Simulation summary

Calculations on monoclinic ZrO$_{2}$ (P2$_{1}$/c, #14) (external pressure of 8 GPa) with rigid-ion Morse (force field) yield a mean atomic volume of 11.3 A^3/atom. Experimentally, ZrO2 (P21/c) at ambient pressure has a volume of 11.88 Å³/atom (diffraction).

Calculations on MgHgZnTe$_{3}$ (P3m1, #156) with GGA-PBE yield a mean atomic volume of 33.6 A^3/atom.

Calculations on trigonal Te (P3121) with SevenNet-l3i5 (machine-learned potential) yield a mean atomic volume of 35.4 A^3/atom. As measured, it has a volume of 33.99 Å³/atom (diffraction).

With rigid-ion Morse (force field), we obtain for ZnAl$_{2}$O$_{4}$ spinel ((001) biaxial strain, ε = -3%) a mean atomic volume of 9.1 A^3/atom. When unstrained ZnAl2O4 (Fd-3m) is measured, the volume is 9.44 Å³/atom (diffraction).

With GGA-PBE, we obtain for Sn$_{5}$Ge$_{5}$Si$_{2}$ (Cm, #8) a mean atomic volume of 28.0 A^3/atom.

Calculations on Li3Al2 (R-3m) (+1% biaxial strain in the (0001) plane) with GGA-PBEsol yield a mean atomic volume of 16.4 A^3/atom.

With MACE-MPA-0 (machine-learned potential), we obtain for V$_{6}$GaGe (Pm$\bar{3}$, #200) ((001) biaxial strain, ε = +1%) a mean atomic volume of 13.5 A^3/atom.

With r²SCAN, we obtain for ordered PbSe$_{0.25}$Te$_{0.75}$ (C2/m, #12) a mean atomic volume of 33.4 A^3/atom.